With GGA-PBEsol, we obtain for δ-MoN (P63mc, hexagonal) (under uniaxial strain of +1.5% in the [0001] direction) a density of states within about 0.4 eV of the Fermi level of 0.423 states/eV per atom, an energy relative to the unstrained cell of 4.564 meV/atom and a uniaxial stress, positive in tension of 9.438 GPa.
With GGA-PBEsol, we obtain for InAgO (Cmme) a density of states within about 0.4 eV of the Fermi level of 0.128 states/eV per atom and a highest zone-centre vibration of the computed cell of 439.5 cm⁻¹.
Calculations on monoclinic WPt6Al6 (Cm, monoclinic) (-2% biaxial strain parallel to (001)) with r2SCAN meta-GGA yield a density of states within about 0.4 eV of the Fermi level of 0.389 states/eV per atom.
Calculations on monoclinic ZrTi6N7 (C2/m, monoclinic) (-0.75% biaxial strain parallel to (001)) with GGA-PBE yield a density of states within about 0.4 eV of the Fermi level of 0.399 states/eV per atom.
Calculations on hexagonal MnRuP2 (P-6m2, hexagonal) (external pressure of 3 GPa) with GGA-PBEsol yield a density of states within about 0.4 eV of the Fermi level of 0.588 states/eV per atom and a largest spin moment on one atom of 1.210 μB.
With GGA-PBE, we obtain for hexagonal HfTaAlC (P-6m2, hexagonal) a density of states within about 0.4 eV of the Fermi level of 0.306 states/eV per atom.
Calculations on trigonal Ni4Ag5Sn3 (P3m1, trigonal) with GGA-PBEsol (remark: doubtful: the average over energy may be far from the value at the Fermi level itself, and can even change the other way) yield a density of states within about 0.4 eV of the Fermi level of 0.533 states/eV per atom.
Calculations on trigonal TiTaNbC3 (P3m1, trigonal) with GGA-PBEsol yield a density of states within about 0.4 eV of the Fermi level of 0.330 states/eV per atom.
With GGA-PBE, we obtain for TaS (Pnma) (on the lattice of VS) a density of states within about 0.4 eV of the Fermi level of 0.466 states/eV per atom.
Calculations on orthorhombic VWO5 (Pmn21, orthorhombic) (-2.4% biaxial strain parallel to (001)) with r2SCAN meta-GGA yield a density of states within about 0.4 eV of the Fermi level of 0.157 states/eV per atom, a spin polarisation near the Fermi level of 74.62 %, a largest spin moment on one atom of 0.867 μB, an energy relative to the unstrained cell of 12.92 meV/atom and a mean in-plane stress, positive in tension of -5.807 GPa.
Calculations on monoclinic NbMo3 (P2/m, monoclinic) with GGA-PBE yield a density of states within about 0.4 eV of the Fermi level of 0.527 states/eV per atom.
With GGA-PBE, we obtain for orthorhombic NbV3O8 (Cmmm, orthorhombic) ([001]–[010] shear strain: +3.38%) a density of states within about 0.4 eV of the Fermi level of 0.432 states/eV per atom, a spin polarisation near the Fermi level of 88.16 % and a largest spin moment on one atom of 1.284 μB.
With GGA-PBEsol, we obtain for fct CoPt (↑↓↑↓ spin stacking of (001) planes) a density of states within about 0.4 eV of the Fermi level of 1.357 states/eV per atom and a largest spin moment on one atom of 1.917 μB. Experiment gives CoPt (P4/mmm) an ordered moment of 1.7 μB (for Co, on a powder).
With r2SCAN+rVV10, we obtain for TaNbAl6 (C2/m) (C2/m order with 50% unlike pairs) a density of states within about 0.4 eV of the Fermi level of 0.133 states/eV per atom.
With rev-vdW-DF2, we obtain for monoclinic ordered W0.5Mo0.5Te2 (Pm, monoclinic) (-2% biaxial strain parallel to (001)) a density of states within about 0.4 eV of the Fermi level of 0.290 states/eV per atom.
With r2SCAN meta-GGA, we obtain for klockmannite CuSe (P63/mmc) (+0.75% biaxial strain in the (0001) plane) a density of states within about 0.4 eV of the Fermi level of 0.342 states/eV per atom, an energy relative to the unstrained cell of 1.192 meV/atom and a mean in-plane stress, positive in tension of 1.431 GPa.
With GGA-PBE, we obtain for rhombohedral Bi (remark: doubtful) a density of states within about 0.4 eV of the Fermi level of 0.185 states/eV per atom.
Calculations on orthorhombic NbMo3S8 (Pmm2, orthorhombic) with DFT-LDA yield a density of states within about 0.4 eV of the Fermi level of 0.238 states/eV per atom.
With DFT-LDA, we obtain for orthorhombic VNbO4 (Pmma, orthorhombic) (under uniaxial strain of -3% in the [010] direction) a density of states within about 0.4 eV of the Fermi level of 0.465 states/eV per atom, a spin polarisation near the Fermi level of 40.54 % and a largest spin moment on one atom of 1.392 μB.
With PW91, we obtain for trigonal Bi2Se (P-3m1, trigonal) (+1.2% biaxial strain parallel to (10-10)) a density of states within about 0.4 eV of the Fermi level of 0.424 states/eV per atom.
With GGA-PBEsol, we obtain for monoclinic Al2B4N5P (Cm, monoclinic) (external pressure of 1.5 GPa) a density of states within about 0.4 eV of the Fermi level of 0.089 states/eV per atom.
With PBE+D3(BJ), we obtain for NbWTi2Se8 (P3m1) (at 6 GPa) a density of states within about 0.4 eV of the Fermi level of 0.439 states/eV per atom.
Calculations on monoclinic Co3Ni2Si10 (C2/m, monoclinic) ([001] axis strained by +2%, remaining dimensions unchanged) with r2SCAN meta-GGA yield a density of states within about 0.4 eV of the Fermi level of 0.204 states/eV per atom, an energy relative to the unstrained cell of 5.450 meV/atom and a uniaxial stress, positive in tension of 6.737 GPa.
Calculations on orthorhombic TiMoRu2Si2 (Pmc21, orthorhombic) with GGA-PBEsol yield a density of states within about 0.4 eV of the Fermi level of 0.726 states/eV per atom.